Simulation summary

- CaAgInSi2 [I-4m2]: MACE-MPA-0 (machine-learned potential) (remark: without LO-TO splitting) maximum zone-center phonon frequency (no LO-TO splitting) 409 cm-1
- Au4HfMn [P4/mmm, #123]: PBEsol+DMFT largest long-lived d-shell local moment in the paramagnetic state 3.905 μ_B, maximum short-time (τ = 0) d-shell moment 3.990 μ_B
- Li2NaO9 [Imm2, #44]: MACE-MPA-0 (machine-learned potential) (remark: doubtful: it relaxed to a cell whose proportions differ from the given one's by over 8%) formation energy from the elements -0.8 eV/atom
- AuBaCaGa [R3m, #160]: r²SCAN resistivity ρ at 300 K 60 micro-ohm cm
- PoSn [F-43m, #216]: HSE theoretical band gap 0.0 eV
- Ag6AlIn [P-6m2, #187]: MACE-MPA-0 (machine-learned potential) (remark: without LO-TO splitting) maximum zone-center phonon frequency (no LO-TO splitting) 173 cm-1
- NbS2Te2W [P-6m2, #187]: r2SCAN+rVV10 average DOS within approximately ±0.2 eV of the Fermi level 0.808 states/eV per atom
- AsBi3Ga4 [I-42m, #121], cell parameters taken from Ga4AsSb3: r²SCAN (remark: without LO-TO splitting) maximum zone-center phonon frequency (no LO-TO splitting) 259 cm-1
- Pd2PtSe6 [R-3, #148]: r²SCAN (remark: doubtful: it includes the strain energy of another functional's geometry) formation energy from the elements -0.4 eV/atom
- Cs3Cu3As2 [R-3m]: HSE formation energy from the elements -0.4 eV/atom
- CaMgZn2Ga [I-4m2]: SG4 theoretical band gap 0.0 eV
- AgCd2GaS4 [I-42m, #121]: r²SCAN average high-frequency dielectric constant 5.806, long-wavelength index of refraction (isotropic average) 2.410
- quaternary Heusler CoMnNiSn [F-43m, #216], biaxially strained by +0.5% in the (001) plane: PBEsol+DMFT largest long-lived d-shell local moment in the paramagnetic state 3.618 μ_B, maximum short-time (τ = 0) d-shell moment 3.753 μ_B
- HISTi [R3m, #160]: DFT-LDA bulk modulus B 57 GPa
- Ba2TiMnSe6 [P-3m1], +1.5% biaxial strain in the (0001) plane: r²SCAN (remark: not the ground state) total magnetic moment per atom 0.3 μB/atom
- TlV2 [I4/mmm, #139]: MS1 average DOS within approximately ±0.2 eV of the Fermi level 0.661 states/eV per atom, mean Fermi speed 3.743 10⁵ m/s
- SrPbAlNbO6 [F-43m]: GGA-PBEsol (remark: doubtful) electron effective mass 1.02 m_e
- Ag3AuLa2Si4 [C222, #21], at 1.5 GPa: PET-MAD-S 1.6 (machine-learned potential) lowest optical phonon frequency at Γ (imaginary shown as negative) 70.24 cm-1
- Hf2S [P63/mmc, #194], biaxially strained by -1.2% in the (10-10) plane: r²SCAN (remark: without LO-TO splitting) maximum zone-center phonon frequency (no LO-TO splitting) 328 cm-1
- Y3PdCd2 [P4/mmm]: PET-OMat-S (machine-learned potential) modulus of rigidity (Hill average) 24.86 GPa, aggregate Young's modulus Y (VRH) 66.13 GPa, elastic constant C11 91.24 GPa, elastic constant C12 51.85 GPa, elastic constant C13 54.06 GPa, elastic constant C33 81.00 GPa
- Pb3CdSSe3 [Imm2], +1% biaxial strain in the (001) plane: r2SCAN+rVV10 (remark: without LO-TO splitting) maximum zone-center phonon frequency (no LO-TO splitting) 222 cm-1
- O5V2 [P-1, #2], at 6 GPa: r²SCAN (remark: doubtful: two programs disagree under PBEsol) length of lattice vector a 3.990 Å
- AsAu2Ca4P [P2/m, #10]: HSE formation energy from the elements -0.9 eV/atom
- La2MnO4 [I4/mmm]: PET-OMat-S (machine-learned potential) (remark: not the ground state) elastic constant C44 29.39 GPa, Poisson's ratio (Voigt–Reuss–Hill average) 0.320, speed of sound (longitudinal, polycrystalline) 5.438 km s⁻¹, transverse sound velocity v_t of the polycrystalline aggregate 2.800 km s⁻¹, Debye characteristic temperature from elastic data 376.5 K
- CoGa2V [P4/mmm, #123]: PET-OMat-S (machine-learned potential) lowest optical phonon frequency at Γ (imaginary shown as negative) 147.4 cm-1
- Ga2SiSe [I-42d], +0.5% biaxial strain in the (100) plane: GGA-PBEsol theoretical min. direct gap 0.920 eV
- CoNiZr2 [P21/m, #11], biaxially strained by +1% in the (001) plane: MACE-MPA-0 (machine-learned potential) E_strained − E_unstrained 1.275 meV atom⁻¹, average in-plane stress (σ_xx + σ_yy)/2 (tensile > 0) 1.205 GPa
- Al3Ni2Sr [P6/mmm, #191]: r²SCAN (remark: without LO-TO splitting) maximum zone-center phonon frequency (no LO-TO splitting) 392 cm-1
- FLi [P63/mmc, #194]: DFT-LDA (remark: without LO-TO splitting) maximum zone-center phonon frequency (no LO-TO splitting) 475 cm-1 [measured: FLi (Fm-3m): highest zone-centre phonon 305.2 cm⁻¹]
- CaCu2Se2 [P-3m1, #164]: DFT-LDA lowest optical phonon frequency at Γ (imaginary shown as negative) 54.68 cm-1
- CaHfO3 [R-3]: HSE theoretical band gap 6.7 eV
- Sb2Se2Te [R3m, #160], -2.4% uniaxial deformation along [1-100]: SevenNet-l3i5+D3(BJ) (machine-learned potential) V/N 28 Å3/atom [measured: unstrained Sb2Se2Te (R3m): volume 28.79 Å³/atom (diffraction)]